When HfO2 (phase not stated) is measured, the static permittivity is 25 (298 K). PBEsol gives trigonal hafnium oxide (HfO2) [P3221, trigonal] a static dielectric constant of 4.
As measured, unstrained GeO2 (P42/mnm) has a static permittivity of 14.5 (single crystal, in the basal plane, infrared reflectance). PBE predicts that rutile germanium dioxide [P42/mnm, tetragonal] (under biaxial strain of -3% in the (001) plane) has a static dielectric constant of 14.
As measured, unstrained Si3N4 (α, P31c) has a static permittivity of 7.68 (CVD, at 35 GHz, density 3.15 g/cm3). PBEsol gives alpha-silicon nitride [P31c, trigonal] (under biaxial strain of -1% in the (10-10) plane) a static dielectric constant of 8.
Experimentally, unstrained Na2MoO4 (α, Fd-3m) has a static permittivity of 4.1 (ceramic, at 13.394 GHz, sintered at 660 °C). PBEsol predicts that alpha-sodium molybdate (under uniaxial strain of -0.5% in the [001] direction) has a static dielectric constant of 6.
When unstrained RbCl (NaCl type, Fm-3m) is measured, the static permittivity is 5. PBEsol predicts that cubic rubidium chloride (RbCl) [Pm-3m, cubic] (under biaxial strain of +1.2% in the (110) plane) has a static dielectric constant of 8.
PBE gives β-NaS [P63/mmc] (+1% uniaxial strain along [0001], other dimensions held) (remark: doubtful) a static dielectric constant of 8.